| compound | space group | system | experimental value | theory | remark | result |
|---|---|---|---|---|---|---|
| tetragonal BaPt2SnBi | P4/nmm | - | - | r²SCAN | - | density 11.21 g/cm³; energy above competing phases 30 meV/atom; cohesive energy 4.55 eV/atom; states at Fermi level 0.49 per eV per atom |
| half-Heusler MgNiBi | F-43m | - | - | r²SCAN | - | adsorption energy of H by r2SCAN -0.74 eV |
| trigonal Fe7Co2 | P-3m1 | - | - | r2SCAN+rVV10 | - | bulk modulus 203 GPa |
| antifluorite Li2Se | - | - | density = 2.91 g/cm³, cohesive energy = 3.34 eV per atom (heats of formation) | r2SCAN+rVV10 | - | density 2.91 g/cm³; energy above competing phases -328 meV/atom; cohesive energy 3.40 eV/atom |
| GaAsTe | Pnma | - | - | HSE | - | calculated band gap 0.77 eV |
| La5CuPb3 | P63/mcm | - | - | r²SCAN | - | density 7.89 g/cm³; cohesive energy 4.21 eV/atom; states at Fermi level 0.67 per eV per atom |
| monoclinic Lu2Ge2O7 | C2/m | - | - | r²SCAN | - | binding energy of a hydrogen-like donor 60.9 meV; orbital radius of a hydrogen-like donor 10.3 Å; static permittivity that screens a point charge 11.8 |
| monoclinic Cu2ZnSiSe2S2 | C2 | - | - | r2SCAN+rVV10 | - | energy of formation -0.57 eV per atom |
| tetragonal Ta4CoBe | I422 | (1 1 2) facet, non-spin-polarized | - | r²SCAN | - | surface energy 2.89 J/m² |
| CaY2O4 | Fd-3m | - | - | HSEsol | - | calculated least direct gap 5.92 eV; density 4.35 g/cm³; energy above competing phases 56 meV/atom |
| hexagonal LaRh3B2 | P6/mmm | (10-11) facet | - | RPBE | - | adsorption energy of CO by RPBE -1.738 eV |
| orthorhombic TiCoSi | Pnma | (1 0 1) facet | - | RPBE | on (101), next to Co and Ti | energy of NH3's fragments side by side in RPBE -1.93 eV |
| ZrZn16Ge15As8P24 | P1 | (101) surface | - | r²SCAN | - | surface energy 0.95 J/m² |
| tetragonal Fe2Zn5 | P4/mbm | - | - | r²SCAN | - | bulk modulus 104 GPa |
| monoclinic ordered Ga0.25Al0.75N | Cm | - | Ga0.25Al0.75N (alloy, P63mc): band gap = 5.2 eV (film, doped, 295 K, photoluminescence) | HSE | - | calculated band gap 4.90 eV |
| monoclinic ZnSiO3 pyroxene | - | - | - | r2SCAN+rVV10 | - | shear modulus 55 GPa; Young's modulus 139 GPa |